Y4O4S3 (No. 38) / r2SCAN meta-GGA / shear modulus 50 GPa / Young's modulus 128 GPa
BaOsIrB2 (No. 43) / r2SCAN meta-GGA / shear modulus 67 GPa / Young's modulus 177 GPa
Au3Sn2Ge3As6 (I-43m) / HSE06 hybrid DFT / calculated band gap 0.26 eV
Sc3ReN4 (Pm-3m) / DFT (PBEsol) / calculated band gap 0.00 eV
Hf2B2N (No. 166), (01-15)-oriented surface / DFT (PBEsol) / surface energy 2.23 J/m2
NdTiTaO6 (No. 7) / r²SCANh / electronic permittivity 4.47 / lowest optical vibration at Γ 101 cm⁻¹ / highest vibration at Γ, with the longitudinal shift 875 cm⁻¹
Zr2ZnIn3 (No. 65) / r2SCAN meta-GGA / net moment 0.00 μB/atom
YIrGe (No. 62) / r2SCAN meta-GGA / shear modulus 72 GPa / Young's modulus 185 GPa
thiospinel MnSc2S4 / r²SCAN, at 300 K with vibrations / volume at 300 K with vibrations by r2SCAN 21.49 Å³ per atom; vs lab value: volume = 21.30 Å³/atom (diffraction)
Ag2Te17 (No. 5) / r²SCAN+rVV10 / bulk modulus 26 GPa
Li2NiSi (No. 216), spin-orbit: if heavy / phonons alone in r²SCAN, at 300 K / phonon-limited resistivity at 300 K 7.84 μΩ cm / mean free path of electrons at 300 K in r2SCAN, with any correction for spin-orbit coupling 10.0 nm
B2 PdIn, (111)-oriented surface / r2SCAN meta-GGA / surface energy 1.01 J/m2
Cu6Sn4Si6P12S (I-43m) / r²SCAN, harmonic / lowest optical phonon at Γ (negative if imaginary) by r2SCAN 52 cm⁻¹ / highest phonon at Γ without the LO shift by r2SCAN 479 cm⁻¹ / lowest phonon among the waves that double the cell (negative if imaginary) by r2SCAN 33 cm⁻¹ / most imaginary phonon (negative, or 0 if there is none) by r2SCAN 0 cm⁻¹ / top of the phonon spectrum by r2SCAN 491 cm⁻¹ / mean phonon frequency by r2SCAN 246 cm⁻¹
CaLaPt (No. 123), (110)-oriented surface / r2SCAN meta-GGA / surface energy 0.63 J/m2
1T-HfS2 / G0W0 with spin-orbit coupling / calculated band gap 2.21 eV; vs lab value: band gap = 1.96 eV
MgNiMnF6 (No. 14) / r²SCAN+U / density 4.04 g/cm³ / energy above competing phases 8 meV/atom
IO2F (No. 29) / r²SCAN+D4 / net moment 0.00 μB/atom
Ca3Al2Ge3O12 (No. 230) / HSE06 hybrid DFT / calculated least direct gap 5.68 eV; vs lab value: optical gap = 6.0 eV (garnet, approximate, absorption edge near 210 nm, diffuse reflectance)
Ti2Te (No. 129) / r²SCAN+D4 / calculated band gap 0.00 eV
Ti6Sn7O26 (No. 113), (001)-oriented surface / r2SCAN meta-GGA / surface energy 1.52 J/m2
LiSrAlSb2 (No. 156) / r²SCAN with the gap of HSE06, with independent particles / film's extinction coefficient k at 365 nm 2.28 / film's refractive index n at 365 nm 3.89
rock-salt AgCl (No. 225) / r²SCAN+rVV10 / energy of formation -0.67 eV/atom; vs lab value: formation enthalpy = -127.07 kJ/mol (cerargyrite, 298 K)
BaBe5 (No. 191) / DFT (PBEsol) / energy of formation 0.44 eV/atom
Dy2O3 (P-3m1) / r²SCAN, of the electrons alone, at long wavelengths / birefringence 0.041 / refractive index 2.041; vs lab value: Dy2O3 (Ia-3): refractive index = 1.9757 (single crystal, at 589.3 nm, small-prism refractometry)